Computed values

Task: estimate the DFT-HSE06 result for MgZn4S4Te (No. 160).
Answer: calculated energy band gap 1.3 eV

Task: estimate the HSEsol result for Cu2P (No. 225).
Answer: calculated energy band gap 0.0 eV

Q: What does optB86b-vdW give for L21 HfPd2Sn?
A: The calculated energy band gap is 0.0 eV.

Q: What does DFT-HSE06 give for RbAcSeTe (No. 160) (on the lattice of KAcSeTe)?
A: The calculated energy band gap is 2.7 eV.

Q: What does HSE06+D3(BJ) give for TaNbCS2 (No. 12)?
A: The calculated energy band gap is 0.0 eV.

Task: estimate the DFT-HSE06 result for PtAu4 (No. 87) (-0.75% biaxial strain in the (100) plane).
Answer: calculated energy band gap 0.0 eV

Task: estimate the r2SCAN0 result for CsYIn2I6 (No. 146).
Answer: calculated energy band gap 3.6 eV

Task: estimate the DFT (LDA) result for Ba6S5 (C2/m).
Answer: calculated energy band gap 0.0 eV

Task: estimate the SCAN result for dimagnesium silicide (No. 225) (-3.6% uniaxial strain along [001]).
Answer: calculated energy band gap 0.2 eV
In experiments on unstrained Mg2Si (Fm-3m), the band gap is 0.8 eV (approximate value).

Task: estimate the DFT-HSE06 result for indium monoantimonide (No. 63) (+3.6% biaxial strain in the (010) plane).
Answer: calculated energy band gap 0.0 eV
Experimentally, unstrained InSb (F-43m) has a band gap of 0.16 eV.

Q: What does DFT-HSE06 give for ZrV3B4 (No. 25)?
A: The calculated energy band gap is 0.0 eV.

Q: What does DFT-HSE06 give for Cs3H2F (P-3m1)?
A: The calculated energy band gap is 3.8 eV.